First-principles data

We ran r2SCAN+U on CaFeP2O7 (P-1) and found that its volume is 11.6 Å³/atom.

We ran r2SCAN on Lu5Ru2O12 (C2/m) and found that its volume is 12.3 Å³/atom.

When Cd4OS3 (Pmn21) is calculated with r2SCAN, the volume is 22.7 Å³/atom.

We ran r2SCAN on clinopyroxene-type LiVO3 and found that its volume is 11.6 Å³/atom.

When Al2TiCl8 (C2/c) is calculated with r2SCAN+U+rVV10, the volume is 25.6 Å³/atom. As measured, Al2TiCl8 (C2/c) has a volume of 26.76 Å³/atom (diffraction).

We ran r2SCAN on K2C3O3N3H (Cmcm) and found that its volume is 12.4 Å³/atom. When K2C3O3N3H (Cmcm) is measured, the volume is 12.45 Å³/atom (293 K, diffraction).

When Sr3Ti2VO9 (C2/m) is calculated with r2SCAN+U, the volume is 11.8 Å³/atom.

We ran r2SCAN on skutterudite RhAs3 and found that its volume is 19.2 Å³/atom. When RhAs3 (Im-3) is measured, the volume is 18.86 Å³/atom (diffraction).